* PdSn2 [Fm-3m]: PBEsol (remark: without LO-TO splitting) highest Γ-point phonon frequency 142 cm-1
* OSSr$_2$ [R-3m], at the lattice parameters of Ba$_2$OS: PBEsol (remark: doubtful: two programs disagree under PBEsol) lowest optical phonon frequency at Γ (imaginary shown as negative) -60.71 cm-1
* Mo$_2$Te$_8$TiW [Pmm2], under an applied pressure of 2 GPa: r2SCAN+rVV10 cell parameter a 3.548 Å, unit-cell parameter b 13.55 Å, unit cell dimension c 6.177 Å, ρ 8.077 g cm⁻³, average distance from each atom to its closest neighbor 2.716 Å, shortest W nearest-neighbour distance 2.717 Å
* F$_6$NiW [R-3]: WC net magnetic moment μ 0.0 Bohr magnetons per atom
* MgO$_6$TeZr [P312], (11-20) in-plane biaxial strain of +3%, no out-of-plane cell relaxation: DD-RSH-CAM theoretical lowest direct band-gap energy E$_{dir}$ 5.886 eV
* AlBa$_3$O [Pm-3m]: SevenNet-0 (machine-learned potential) (remark: without LO-TO splitting) highest Γ-point phonon frequency 176 cm-1
* AuLiPd$_6$Pt$_4$ [I4/mmm]: r2SCAN+rVV10 E$_{form}$ -0.1 eV atom⁻¹
* ordered Ga$_{0.75}$Al$_{0.25}$As$_{0.25}$Sb$_{0.5}$P$_{0.25}$ [Pm]: PET-MAD-S 1.6 (machine-learned potential) average volume per atom 25 Å3/atom
* Al$_2$AsB$_2$P$_3$ [P3m1]: PBEsol elastic stiffness coefficient c$_{13}$ 44.43 GPa, elastic stiffness coefficient c$_{33}$ 284.7 GPa, elastic stiffness coefficient c$_{44}$ 52.09 GPa, Poisson's ratio ν$_H$ in the Hill approximation 0.231, Vickers hardness (empirical model) 10.33 GPa, polycrystalline longitudinal elastic wave velocity v$_l$ 7.956 km s⁻¹
* Au$_3$Zn [P6$_3$/mmc]: vdW-DF3-opt1 average volume per atom 16 Å3/atom [measured: Au3Zn (Cmce): volume = 16.26 Å³/atom (diffraction)]
* AlInSe$_3$SrTe [Aem2]: PBEsol (remark: without LO-TO splitting) highest Γ-point phonon frequency 363 cm-1
* NZr$_2$ [R-3m]: PBEsol DOS near E$_F$ (about ±0.2 eV) 0.677 states/eV per atom, avg. Fermi velocity v$_F$ 4.069 10⁵ m/s, G$_{VRH}$ 34.09 GPa, polycrystalline Young's modulus (Hill) 95.32 GPa, elastic stiffness coefficient c$_{11}$ 287.4 GPa, elastic stiffness coefficient c$_{12}$ 101.9 GPa
* Pb$_2$Se$_2$SnTe [P3m1]: MACE-MPA-0 (machine-learned potential) average volume per atom 31 Å3/atom
* Zr4BN3 [Pm-3m]: HSE06 theoretical band-gap energy 0.0 eV
* AgCsSe [P6$_3$/mmc]: PBEsol bulk modulus 32 GPa
* AuMoPtTa [Pmmm]: PBEsol lowest optical phonon frequency at Γ (imaginary shown as negative) 83.14 cm-1
* Ru2Rh4In5Ga [I4mm], +1% uniaxial strain along [110]: PET-MAD-S 1.6 (machine-learned potential) strain energy 0.695 meV atom⁻¹, axial stress under uniaxial loading (tensile positive) 1.361 GPa
* Rb$_2$SnTe$_4$Zn$_2$ [C2/m]: r2SCAN+SOC theoretical band-gap energy 0.6 eV
* ordered KCuSe$_{0.75}$S$_{0.25}$ [Imm2]: r2SCAN average volume per atom 23 Å3/atom
* ordered Si$_{0.5}$Sn$_{0.5}$ [R-3m], uniaxial strain ∥ [0001]: +0.5%: r2SCAN DOS near E$_F$ (about ±0.2 eV) 0.188 states/eV per atom, avg. Fermi velocity v$_F$ 4.550 10⁵ m/s
* BrC$_2$N$_2$Rb [C2/m], at the lattice parameters of KC$_2$N$_2$Br: M08-HX theoretical band-gap energy 8.4 eV
* KAlO2 [P63/mmc]: LDA static relative permittivity 9
* Ca$_2$S$_4$SeZn$_3$ [I-4m2]: AM05 average volume per atom 24 Å3/atom
* AuCdLaSb$_2$ [P3m1]: AM05 E$_{form}$ -0.5 eV atom⁻¹
* Ag$_2$Ni$_3$Sn$_2$ [R-3m]: LDA DOS near E$_F$ (about ±0.2 eV) 0.465 states/eV per atom
* Fe$_4$HfMg [F-43m]: SCAN DOS near E$_F$ (about ±0.2 eV) 1.035 states/eV per atom, spin polarization P close to the Fermi level -56.48 %, maximum site-projected spin moment 2.387 Bohr magnetons
* Au$_2$GaY$_2$ [Cmmm]: HSE06 lowest optical phonon frequency at Γ (imaginary shown as negative) 70.15 cm-1
* orthorhombic copper germanium selenide: LDA (remark: doubtful: it includes the strain energy of another functional's geometry) E$_{form}$ -0.2 eV atom⁻¹ [measured: formation enthalpy = -173.9 kJ/mol (298 K, EMF)]
* rhombohedral barium titanate [R3m], uniaxial strain ∥ [11-20]: +1%: PBEsol average volume per atom 13 Å3/atom [measured: unstrained BaTiO3 (R3m): volume = 12.84 Å³/atom (diffraction)]
* ordered Ga$_{0.6}$In$_{0.4}$As$_{0.8}$Sb$_{0.2}$ [Cm]: HSE06 theoretical lowest direct band-gap energy E$_{dir}$ 0.627 eV, orientationally averaged effective hole mass (harmonic average) 0.089 m_0
* HgCd3O4 [Pmmm]: PBEsol average volume per atom 13 Å3/atom
* Cu$_2$MgZn$_4$ [I4/mmm]: r2SCAN theoretical band-gap energy 0.0 eV